First-principles data

crystal	symmetry	system	experiment	functional	remark	result
IrPt7Si8	#6	-	-	MACE-MPA-0 (machine-learned potential)	-	enthalpy of formation -0.70 eV atom⁻¹
trigonal selenium	#152	+2% biaxial strain in the (0001) plane	unstrained Se (trigonal, P3121): hole mass 1.4 m_e (density-of-states)	rVV10	-	hole effective mass (harmonic mean over directions) 0.335 m_e; strain energy 1.933 meV per atom; average in-plane normal stress (+ tensile, − compressive) 0.555 GPa
YAg4In	F-43m	-1% biaxial strain in the (001) plane	-	DFT (LDA)	-	mass density 9.464 g/cm3; mean distance to the closest neighbouring atom 2.832 Å; min. Ag–1NN distance 2.673 Å; maximum distance from Ag to its first-shell neighbors 2.714 Å; out-of-plane strain ε_⊥ for the (001) orientation 1.128 %
Bi4Se3Te3	-	two-dimensional crystal	-	DFT-PBE	-	enthalpy of formation -0.32 eV atom⁻¹
As4Si3	#159	-	-	PET-MAD-S 1.6+D3(BJ) (machine-learned potential)	without LO-TO splitting	highest optical phonon frequency at Γ 435 cm^-1
gallium	#64	-4.5% biaxial strain in the (001) plane	unstrained Ga (Cmce): highest zone-centre phonon 246 cm⁻¹ (Raman scattering)	DFT-PBEsol	without LO-TO splitting	highest optical phonon frequency at Γ 251 cm^-1
SnSSe	C2/m	-	-	PBE+D3(BJ)	-	average volume per atom 24.1 Å3/atom
L10 PdZn	P4/mmm	-	-	PET-OMat-S (machine-learned potential)	-	elastic stiffness c44 73.99 GPa; Poisson's ratio ν_H in the Hill approximation 0.336; isotropic aggregate V_P 4.586 km s⁻¹; polycrystalline shear wave velocity 2.280 km s⁻¹; Debye temperature Θ_D from the average sound velocity 312.7 K
Al2SeTe	#160	-	-	r2SCAN+D3(BJ)	-	average volume per atom 28.0 Å3/atom
Al2Hf2MnMo	#38	-1% biaxial strain in the (010) plane	-	DFT-PBE	-	a-axis lattice constant 8.526 Å; b-axis length 5.288 Å; lattice parameter c 8.818 Å; mass density 9.387 g/cm3; mean distance to the closest neighbouring atom 2.674 Å; min. Mo–1NN distance 2.496 Å
silicon carbide	#187	-	SiC (F-43m): formation enthalpy -73.1 kJ/mol, or -0.379 eV per atom (give or take 0.033, at 298 K)	PBE+D3(BJ)	-	enthalpy of formation 0.94 eV atom⁻¹
AuNiPdSn	#156	-3% biaxial strain in the (11-20) plane, other dimensions held	-	DFT-PBE	-	electronic density of states near the Fermi level (within about 0.2 eV) 0.467 states/eV per atom; strain energy 27.13 meV per atom; average in-plane normal stress (+ tensile, − compressive) -8.393 GPa
AuCuTi2	#99	-	-	DFT-PBEsol	-	computed band gap 0.00 eV
dinickel germanide	#62	-0.5% biaxial strain in the (100) plane	-	DFT-PBE	-	maximum distance from Ni to its first-shell neighbors 2.850 Å; out-of-plane strain ε_⊥ for the (100) orientation 0.858 %
rhombohedral double perovskite Ba2BiO6Sb	-	-1.6% biaxial strain in the (10-10) plane	-	MACE-MPA-0 (machine-learned potential)	-	lowest zone-centre optic mode frequency (negative when imaginary) 54.49 cm^-1
AgCl4In	#12	-	-	PBE+D3	-	average volume per atom 25.4 Å3/atom
FeMnNiPt	#99	-	-	DFT (LDA)	-	electronic density of states near the Fermi level (within about 0.4 eV) 1.012 states/eV per atom; largest local magnetic moment (spin contribution) 2.825 Bohr magnetons
CaMgO4Sn	#107	-	-	DFT-PBEsol	doubtful	enthalpy of formation -2.11 eV atom⁻¹
Ni3PtSi4Ti4	#6	+2.4% biaxial strain in the (001) plane, other dimensions held	-	DFT-r2SCAN	-	mean distance to the closest neighbouring atom 2.439 Å; min. Si–1NN distance 2.297 Å; maximum distance from Si to its first-shell neighbors 2.736 Å
copper gallium oxide	#107	at 12 GPa	-	r2SCAN+D3(BJ)-ATM	doubtful: the average over energy may be far from the value at the Fermi level itself, and can even change the other way	electronic density of states near the Fermi level (within about 0.2 eV) 0.262 states/eV per atom
Bi2Li3Zn2	#12	-	-	DFT-PBEsol	-	mass density 6.851 g/cm3; mean distance to the closest neighbouring atom 2.719 Å; a-axis lattice constant 9.660 Å; b-axis length 4.423 Å; lattice parameter c 6.520 Å; angle between the a and c axes of the conventional cell 97.68 degrees
Sr2YTaO6	Amm2	-	-	DFT-PBEsol	doubtful	m_e* 3.29 m_e
Rh2O3(II)-type indium oxide	-	-	In2O3 (Ia-3): optical gap 3.75 eV (direct, undoped)	DFT-r2SCAN	-	computed band gap 1.31 eV
GaInPSb	#6	-0.75% biaxial strain in the (001) plane	-	DFT-PBE	-	computed band gap 0.00 eV